Within r2SCAN+rVV10, a (11-22) slab of EuGe2-type calcium disilicide [P-3m1, no. 164] is found to have an E_vac − EF of 3.50 eV. Within DFT (r2SCAN), beta-MgMoO4 [C2/m] is found to have a G of 34 GPa and a Young's modulus of 92 GPa. Experimentally, Bi3Se4 (R-3m) has a volume of 29.67 Å³/atom (diffraction). Bi3Se4 [R-3m, no. 166] was studied in r2SCAN+rVV10, where its average volume per atom equals 29.1 Å³ per atom. Within DFT (r2SCAN), RhZn4 [I4/m] is found to have a D_calc of 8.89 g/cm³, a ΔE vs. competing phases of 40 meV atom⁻¹, a cohesive energy of the solid of 2.55 eV per atom and a Fermi-level density of states of 0.31 per eV per atom.